{"compound": "TaP", "space_group": "I41md", "experiment": "a = 3.318, c = 11.339 Å (295 K, powder X-ray diffraction)", "method": "r2SCAN meta-GGA", "lattice constant a [Å]": 3.318, "lattice constant c [Å]": 11.44}
{"compound": "Ti3As", "space_group": "I-4", "system": "substitutional niobium impurity at the titanium site (Nb_Ti) (next to 2 As and 10 Ti), 1/24 substitution", "method": "r2SCAN meta-GGA", "lattice constant a [Å]": 10.16, "lattice constant c [Å]": 5.077, "mean distance from the doped site to its 12 nearest neighbours [Å]": 2.947, "change in volume per atom [%]": 0.175}
{"compound": "PtTe", "space_group": "R-3m", "system": "Se substituting for Te, 1 in 26", "method": "r2SCAN+D3(BJ)", "lattice constant a [Å]": 3.946, "lattice constant c [Å]": 20.19, "mean distance from the doped site to its 3 nearest neighbours [Å]": 2.469, "change in volume per atom [%]": -0.589}
{"compound": "MnGa4", "space_group": "R-3m", "system": "substitutional palladium impurity at the manganese site (Pd_Mn), 1/6 substitution", "method": "GGA-PBEsol", "lattice constant a [Å]": 7.856, "lattice constant c [Å]": 4.804, "mean distance from the doped site to its 8 nearest neighbours [Å]": 2.469, "change in volume per atom [%]": 1.962}
{"compound": "Mg4In3Ga2", "space_group": "C2/m", "method": "r2SCAN meta-GGA", "lattice constant a [Å]": 9.638, "lattice constant b [Å]": 4.469, "lattice constant c [Å]": 9.448}
{"compound": "Ru3Ir2", "space_group": "P-6m2", "system": "substitutional gold impurity at the iridium site (Au_Ir) (site 1 of 2), 6.25% Au-doped", "method": "r2SCAN meta-GGA", "lattice constant a [Å]": 2.721, "lattice constant c [Å]": 21.60, "mean distance from the doped site to its 12 nearest neighbours [Å]": 2.730, "change in volume per atom [%]": 0.549}
{"compound": "Ba3Mg4Zn4", "space_group": "I-42m", "method": "r2SCAN meta-GGA", "lattice constant a [Å]": 8.632, "lattice constant c [Å]": 8.627}
{"compound": "Ta12AgIr14", "space_group": "Fmm2", "method": "r2SCAN meta-GGA", "lattice constant a [Å]": 11.83, "lattice constant b [Å]": 12.07, "lattice constant c [Å]": 11.99}
{"compound": "PdAl", "space_group": "P213", "system": "Sn substituting for Pd, 1 in 32", "method": "r2SCAN meta-GGA", "lattice constant a [Å]": 4.884, "mean distance from the doped site to its 13 nearest neighbours [Å]": 2.881, "change in volume per atom [%]": 1.178}
{"compound": "NiPtBi2O8", "space_group": "P2/m", "system": "substitutional antimony impurity at the bismuth site (Sb_Bi), 1/4 substitution", "method": "r2SCAN meta-GGA", "lattice constant a [Å]": 4.643, "lattice constant b [Å]": 6.544, "lattice constant c [Å]": 4.668, "mean distance from the doped site to its 6 nearest neighbours [Å]": 2.016, "change in volume per atom [%]": -2.170}
{"compound": "Sr2Ag2PBi", "space_group": "P3m1", "method": "GGA-PBEsol", "lattice constant a [Å]": 4.630, "lattice constant c [Å]": 8.348, "density [g/cm³]": 6.761, "mean distance to the nearest neighbour [Å]": 2.883, "shortest distance between two atoms [Å]": 2.675}
{"compound": "Ti5Ni3", "space_group": "P4/mmm", "system": "Mn substituting for Ti (14-fold site), 1 in 20", "method": "r2SCAN meta-GGA", "lattice constant a [Å]": 2.997, "lattice constant c [Å]": 12.47, "mean distance from the doped site to its 14 nearest neighbours [Å]": 2.746, "change in volume per atom [%]": -1.696}